1. Ca4Mg3Zn8OsC16O48 (#148), non-spin-polarized: r2SCAN meta-GGA cell volume per atom 10.0 Å3/atom
2. Sn2Ru10Ti5Si3(11-1) slab (#12): r²SCAN+rVV10 surface energy per unit area 2.96 J m⁻²
3. Sc5MgLu5SiO18 (#8): r²SCAN0 computed Eg 5.75 eV
4. Mn2As (P4/nmm): r2SCAN meta-GGA (remark: the magnetic order is undecided) largest local moment 3.99 μB, magnetization 0.00 T, abs((N_↑ − N_↓)/(N_↑ + N_↓)) at EF 0.00 %, energy by which FM order is favored over the best competing order -121 meV per magnetic atom; vs experiment: ordered moment 3.5 μB (for Mn, neutron powder diffraction)